Simulation summary

When orthorhombic WRhPt3Ni (space group No. 63) is calculated with PET-OMat-S (machine-learned potential), the energy of formation is -0.2 eV/atom. When orthorhombic In5AsSb4 (space group No. 44) is calculated with PET-OMat-S+D3(BJ) (machine-learned potential), the energy of formation is -0.1 eV/atom. We ran PBEsol on InGaNAs (space group R3m) and found that its energy of formation is 0.0 eV/atom. We ran r2SCAN+SOC on rhombohedral BaPd2Ga (space group No. 166) and found that its energy of formation is -0.7 eV/atom. We ran BEEF-vdW on orthorhombic HfTa4Ti3Si4 (space group No. 38) and found that its energy of formation is -0.6 eV/atom. We ran PET-OMat-S (machine-learned potential) on HfCoNiGa (space group F-43m) and found that its energy of formation is -0.5 eV/atom. We ran HSE06+D3(BJ) on monoclinic Hf3TaS2Te5Se (space group No. 6) and found that its energy of formation is -1.1 eV/atom. We ran PET-MAD-S 1.6 (machine-learned potential) on tetragonal Zr5Zn4Ga (space group No. 123) and found that its energy of formation is -0.4 eV/atom. When γ-CsPbI3 (space group Pnma) is calculated with HSE06, the energy of formation is -1.2 eV/atom. As measured, CsPbI3 (Pnma) has a formation enthalpy of -538.9 kJ/mol, or -1.117 eV/atom (solution calorimetry in DMSO). When monoclinic RaN2 (space group No. 15) is calculated with rMS-RPBEl (remark: doubtful: it includes the strain energy of another functional's geometry), the energy of formation is -0.2 eV/atom. When orthorhombic BaSr3Zn8Al2Sn6 (space group No. 42) is calculated with PBEsol, the energy of formation is -0.4 eV/atom. When a two-dimensional (2D) nanosheet of monoclinic TiCo2Se3 (space group No. 11) (1L) is calculated with GAM (remark: doubtful: it includes the strain energy of another functional's geometry), the energy of formation is -0.3 eV/atom. We ran PET-OMat-S (machine-learned potential) on tetragonal Co4Pt5Cu (space group No. 123) and found that its energy of formation is -0.1 eV/atom. When Ge7Si3C6 (space group Cm) is calculated with MACE-MPA-0 (machine-learned potential), the energy of formation is 0.5 eV/atom. When Hf2FeIn (space group P4/mmm) is calculated with HSE06 (remark: doubtful: it includes the strain energy of another functional's geometry), the energy of formation is 0.0 eV/atom. We ran r2SCAN+D3(BJ) on a two-dimensional (2D) nanosheet of monoclinic Zr3S3Se2Te (space group No. 8) (1L) and found that its energy of formation is -1.5 eV/atom. We ran BLYP on Zn3Cd5S8 (space group Cm) (remark: doubtful: it includes the strain energy of another functional's geometry) and found that its energy of formation is -0.7 eV/atom. We ran SOGGA11 on monoclinic Hf4Zn2In5 (space group No. 10) and found that its energy of formation is -0.2 eV/atom. When tetragonal Ni3AgAl4 (space group No. 123) is calculated with r²SCAN, the energy of formation is -0.5 eV/atom. When orthorhombic Hf3P (space group No. 63) is calculated with r2SCAN+SOC (remark: doubtful: it includes the strain energy of another functional's geometry), the energy of formation is -0.9 eV/atom. We ran PBEsol on tetragonal Mg2ZrTi (space group No. 99) and found that its energy of formation is 0.0 eV/atom. We ran PBEsol on BaSn2Te3 (space group P-3m1) and found that its energy of formation is -0.7 eV/atom. We ran r²SCAN on orthorhombic perovskite ScCrO3 (remark: not the ground state) and found that its energy of formation is -3.1 eV/atom. We ran TM on tetragonal HfZr2SnO8 (space group No. 111) and found that its energy of formation is -3.1 eV/atom.